DFT (r2SCAN) run on rhombohedral Bi in R-3m, +1.5% uniaxial strain along [11-20], other dimensions held finished: E_strained − E_unstrained = 1.631 meV/atom, uniaxial normal stress (compression negative) = 0.982 GPa
PET-OMAD-S (machine-learned potential) run on Mg4La2PtAg in Amm2 finished: wavenumber of the lowest-lying optical phonon at the Brillouin zone centre (negative if imaginary) = 17.56 cm⁻¹
PET-OMAD-S (machine-learned potential) run on ordered AlSb₀.₈As₀.₂ in R3̄m, #166 finished: bulk modulus = 66 GPa
PET-OMat-S (machine-learned potential) run on Hf₂CoPd₉ in P4/mmm, #123 finished: second-order elastic constant C44 = 100.4 GPa, Voigt-Reuss-Hill Poisson ratio ν_VRH = 0.304, longitudinal sound velocity v_l (polycrystalline) = 4.648 km/s, S-wave velocity of the polycrystalline material = 2.468 km/s, Debye temperature (elastic) = 328.6 K
HSE03 run on Cu4As6N12O in I-43m, on the lattice of Cu4P6N12O finished: theoretical E_g = 0.00 eV
bond-order (force field) run on ordered Cd₀.₅Zn₀.₅Te in R3m, #160 finished: volume per atom = 30.7 A^3/atom
optB88-vdW run on Ni₃Al in Cmmm, #65 finished: near-Fermi-level density of states (DOS, window half-width ≈ 0.2 eV) = 0.888 states/eV per atom
hybrid DFT (HSE06) run on NbIr₂ in P6/mmm, #191 finished: theoretical E_g = 0.00 eV
DFT (PBEsol) run on Fe₂Co₅Zn in I4/mmm, #139 finished: near-Fermi-level density of states (DOS, window half-width ≈ 0.2 eV) = 0.916 states/eV per atom, spin polarization around the Fermi energy = -65.45 %, maximum spin magnetic moment on a single atom = 2.707 μB
DFT (r2SCAN) run on Cs₃Cu₂I in P4/mmm, #123 finished: Hill-averaged shear modulus G_H = 4.64 GPa, Young's modulus E in the Hill approximation = 11.97 GPa, second-order elastic constant C11 = 20.86 GPa, second-order elastic constant C12 = 7.87 GPa, second-order elastic constant C13 = 1.84 GPa, second-order elastic constant C33 = 21.45 GPa
DFT (PBEsol) run on Pr₂Fe₂O₃Se₂ in I4/mmm, #139, +1.5% (001) biaxial strain finished: lattice parameter a = 3.997 angstrom, cell parameter along the c axis = 17.59 angstrom, calculated density = 7.085 g cm⁻³, average nearest-neighbour interatomic distance = 2.283 angstrom, minimum first-shell distance around Pr = 2.316 angstrom, longest Pr bond length in the first coordination shell = 2.316 angstrom; vs expt.: unstrained Pr2Fe2O3Se2 (I4/mmm): a = 4.047 Å (powder X-ray diffraction)
rSCAN run on Ta3NbN4 in Imm2 finished: near-Fermi-level density of states (DOS, window half-width ≈ 0.2 eV) = 0.033 states/eV per atom
r2SCAN-L run on NbW₇ in P4/mmm, #123, uniaxial [110] strain of +2.4% finished: near-Fermi-level density of states (DOS, window half-width ≈ 0.2 eV) = 0.364 states/eV per atom
MACE-MPA-0 (machine-learned potential) run on La₂Pt₃Ag₃ in Amm2, #38 finished: bulk modulus = 73 GPa
DFT (PBEsol) run on Ca₃SiO in Imma, #74, uniaxial [010] strain of +0.5% finished: E_strained − E_unstrained = 0.147 meV/atom, uniaxial normal stress (compression negative) = 0.576 GPa
DFT (r2SCAN) run on Pt₇Al in Fm3̄m, #225, uniaxial [111] strain of +3% (remark: doubtful: the average over energy may be far from the value at the Fermi level itself, and can even change the other way) finished: near-Fermi-level density of states (DOS, window half-width ≈ 0.2 eV) = 1.012 states/eV per atom